At the HSE06 with spin-orbit coupling level, Cd3Se2S (Immm, #71) shows a minimum direct gap minus fundamental gap from HSE06 with spin-orbit coupling of 0.00 eV and a SOC-induced band gap narrowing (HSE06) of 0.01 eV.

According to HSE06, Lu3V8PO24 (P1, #1) has a mean atomic volume of 11 Å³ per atom.

According to a calculation of effective masses (r2SCAN on HSE06's structure, without spin-orbit coupling), BN (P63/mmc, #194) has a conduction-band density of states effective mass of 0.65 m0, a hole density-of-states effective mass of 6.13 m0, a mean hole effective mass mh* of 1.17 m0, a minimum interband spacing to the next-higher band over near-edge electron states of 3.46 eV, an effective electron mass mn* in the direction of lowest mass of 0.35 m0 and a maximum directional electron effective mass of 0.89 m0.

According to r2SCAN, CaYCu4Be3Al3 (C2, #5) has a crystallographic density Dx of 4.62 g/cm^3, a decomposition energy ΔEd (compound minus competing phases) of 61 meV atom⁻¹, a cohesive energy per atom of 3.94 eV per atom and a Fermi-level density of states of 0.38 per eV per atom.

According to the study of a defect (r2SCAN, against HSE06's band edges), interstitial Cu in SiO2 (R-3c) has a formation energy of the defect with the Fermi level at mid-gap, under growth conditions that favour it of 2.19 eV and an E_f(Cu_i) at EF = E_VBM + Eg/2 with μ_Cu at its elemental value of 2.19 eV.

According to r2SCAN, the (116) surface of NbS (I41md) has a γ_surf of 1.1 J m⁻².

At the r2SCAN level, InTi8Sn7F48 (P4/mmm) shows a crystallographic density Dx of 3.02 g/cm^3, a decomposition energy ΔEd (compound minus competing phases) of 51 meV atom⁻¹ and a cohesive energy per atom of 4.80 eV per atom.

At the a learned potential, on slabs that it relaxed and DFT didn't level, Cs3Ti5O11 (P21/m, #11) shows a weighted surface energy ⟨γ⟩ from the Wulff construction (slabs optimised with an ML potential, not with DFT) of 0.34 J m⁻², a relative area of the predominant {hkl} family on the equilibrium crystal shape (ECS), from MLIP-optimized slabs without DFT reoptimization of 64 %, a flatness of the equilibrium crystal shape from slabs relaxed with a machine-learning potential rather than DFT of 3.41, a Wulff shape elongation (MLIP-relaxed slabs, no DFT relaxation) of 1.02 and a sphericity of the equilibrium crystal shape from slabs relaxed with a machine-learning potential rather than DFT of 0.68.

According to r2SCAN, Ti2Mo2Tc (R-3m, #166) has an average energy of a set of vacancies of 3.39 eV.

At the PBEsol level, Sc4Hf3WN8 (R-3m, #166) shows an E_form of -1.8 eV per atom.

According to r2SCAN, the (11-20) face of Ta4MnAl7 (R-3m, #166) has a γ_surf of 2.0 J m⁻².

At the r2SCAN level, Gd7Ti5O20 (Pm, #6) (remark: the magnetic order is undecided) shows a maximum local magnetic moment of 6.87 Bohr magnetons, a saturation magnetization of 0.16 T and an energy gain of the FM state over the most stable alternative spin configuration of -3 meV per magnetic atom.

According to r2SCAN, FeCo4Ga5 (P4/mmm, #123) has a modulus of rigidity of 86 GPa and a modulus of elasticity of 220 GPa.

At the r2SCAN level, the (210) face of Fe4B (P-421c, #114) shows a γ_surf of 2.4 J m⁻².

At the r2SCAN level, ordered Sr0.2Ca0.8O (I4/m, #87) shows a stabilisation energy of the self-trapped hole relative to the delocalised hole of 0.38 eV and a single-particle level of the hole polaron measured from the VBM of 1.12 eV.

At the HSE06 level, Sn3SiO4(PO4)2 (P1) shows a computed direct band gap of 5.27 eV and a bandgap calculated with spin–orbit coupling (SOC) of 5.11 eV.

According to r2SCAN+rVV10, Mg10ZnO10(OH)F (R3m, #160) has a crystallographic density Dx of 3.81 g/cm^3, a decomposition energy ΔEd (compound minus competing phases) of 25 meV atom⁻¹ and a cohesive energy per atom of 5.10 eV per atom.

According to r2SCAN, the (170) face of HfTaB3 (Cmcm, #63) has a work function φ of 4.5 eV.

At the revTPSS level, BaNiPdGe2 (I-4m2, #119) shows an E_form of -0.5 eV per atom.

According to HSE06, K2YScSe4 (P2/m, #10) has a mean atomic volume of 28 Å³ per atom.

In experiments on HgTe (F-43m), the formation enthalpy is -33.9 kJ/mol, or -0.176 eV/atom (298 K). At the r2SCAN+rVV10 level, HgTe (F-43m) shows an E_form of -0.2 eV per atom.

At the r2SCAN level, ordered CaTe0.2S0.8 (R-3m, #166) shows a bulk modulus K of 56 GPa.

In experiments on KVO3 (Pbcm), the band gap is 3.1 eV (powder, 295 K, diffuse reflectance). At the HSE06 level, KVO3 (Cm) shows a computed band gap of 2.5 eV.

According to HSEsol, KBaScMoO6 (F-43m) has a computed band gap of 3.1 eV.